DFT results

* SiC (100) surface [C2/m], 19.9 Å film: HSE06 EA 3.2 eV [measured: SiC (6H, P63mc): electron affinity 3.9 eV (298 K)]
* Nb3CN2 (010) surface [Immm], 6.6 Å film: PBE workfunction 3.3 eV
* LaRhGe3 (100) surface [I4mm], 8.8 Å film: r2SCAN+rVV10 average DOS within approximately ±0.2 eV of the Fermi level 0.453 states/eV per atom
* MgPbS2 (010) surface [Pmmn], 17.1 Å film: HSE06@PBE EA 2.9 eV
* Pb4S2SeTe [Cm], As on the S site (site 2 of 2), 12.5% As: PBE (remark: doubtful) lattice parameter c 7.716 Å, per-atom volume change ΔV/V0 1.912 %
* Fe, slab model of the (110) surface, about 11 Å thick: LDA (remark: doubtful) calculated bandgap 0.0 eV
* KF (110) surface [Fm-3m], 16.9 Å film: PBEsol calculated minimum vertical band gap 4.827 eV [measured: bulk KF (NaCl structure, Fm-3m): band gap 11.0 eV (approximate value)]
* Si4C2SnGe [Pm]: PBEsol formation energy from the elements 0.3 eV/atom
* ordered GaP0.4As0.6 (100) surface [Imm2], 5.9 Å film: HSE06@PBE calculated bandgap 0.9 eV [measured: bulk GaP0.4As0.6 (alloy, F-43m): band gap 1.91 eV (300 K)]
* AgAl (10-11) surface [R-3m], 5.1 Å film: r2SCAN (remark: doubtful: it includes the strain energy of another functional's geometry) γ_surf 0.9 J/m²
* α-cristobalite SiO2 (001) surface [P43212], 7.0 Å film: r2SCAN+D4 (remark: doubtful: it includes the strain energy of another functional's geometry) γ_surf 2.3 J/m² [measured: SiO2 (amorphous): mean surface energy 0.259 J/m² (296 K, surface enthalpy, dried precipitated silica gel, heat of solution calorimetry)]
* Cd2HgS2Se [Cm]: LDA formation energy from the elements -0.5 eV/atom
* NiCu2 (100) surface [Immm], 6.2 Å film: r2SCAN (remark: doubtful: it includes the strain energy of another functional's geometry) γ_surf 2.1 J/m²
* SrHBr [P4/nmm], neutral Br interstitial, 24-atom cell: r2SCAN (remark: doubtful: a label or description may not fit the structure that was computed) net magnetic moment of the simulation cell (spin only) 0.999 μ_B, maximum local spin moment 0.087 μ_B
* WSTe [P3m1], neutral Te interstitial, 36-atom cell, from the pure elements: PET-OMAD-S (machine-learned potential) (remark: doubtful: it includes the strain energy of another functional's geometry) E_form 2.7 eV
* VMn2Si [Fm-3m]: PBE net magnetization 0.2 Bohr magnetons per atom
* MnFe2Pt3Ni6 [Pmm2]: PBEsol average DOS within approximately ±0.4 eV of the Fermi level 0.854 states/eV per atom, spin polarisation in the vicinity of the Fermi level -30.38 %, maximum local spin moment 3.359 μ_B
* corundum-type Ti2O3: SevenNet-0 (machine-learned potential) volume 11 Å3/atom [measured: volume 10.44 Å³/atom (diffraction)]
* Ge4Se3S, sheet: PBE formation energy from the elements -0.2 eV/atom
* epsilon-FeSi-type NiSi (001) surface, 8.9 Å film: r2SCAN average DOS within approximately ±0.2 eV of the Fermi level 0.278 states/eV per atom
* MgLaAuAl (110) surface [F-43m], 7.6 Å film: optB88-vdW workfunction 3.7 eV
* SnGeSeTe [Pmc21]: GLLB-SC hole effective mass (harmonic mean over directions) 0.309 m0
* rutile GeO2 [P42/mnm], (101) surface, 4.8 Å film: PBE calculated minimum vertical band gap 3.491 eV [measured: bulk GeO2 (rutile, P42/mnm): band gap 4.6 eV]
* MgSiN2 [R-3m], (11-20) surface, 4.2 Å film: PBEsol γ_surf 2.8 J/m²